Simulation summary

crystal  space group  system  method  V/N [A^3/atom]  lab value
NbYO4  No. 115  external pressure of 1.5 GPa  MACE-MPA-0 (machine-learned potential)  12  NbYO4 (C2/c) at ambient pressure: volume 12.36 Å³/atom (diffraction)
ordered Ge0.5Si2.5N4  No. 166  -  MACE-MPA-0 (machine-learned potential)  9  -
orthorhombic NbPO5  Pnma  -  PBEsol  15  volume 14.25 Å³/atom (diffraction)
AlB5N6  P3m1  -  GFN1-xTB (tight binding)  7  -
wurtzite AlN  -  external pressure of 3 GPa  MEAM (force field)  10  AlN (P63mc) at ambient pressure: volume 10.43 Å³/atom (diffraction)
ordered In0.5Al0.5N  No. 156  external pressure of 4.5 GPa  PBEsol  13  -
Ge9SnSi2  Cm  +4.5% uniaxial strain along [010]  GFN1-xTB (tight binding)  25  -
SnGe2O6  C222  at 4 GPa  r2SCAN  17  -
rutile MnF2  No. 136  -  PET-OMat-S (machine-learned potential)  14  volume 13.11 Å³/atom (diffraction)
ordered PbTi0.5Hf0.5O3  No. 123  external pressure of 8 GPa  PBEsol  13  -
ZnMg2O3  No. 164  -3.6% uniaxial strain parallel to [0001]  BLYP  10  -
Ni6FeMn  No. 123  +1.2% uniaxial strain parallel to [001]  PBE  11  -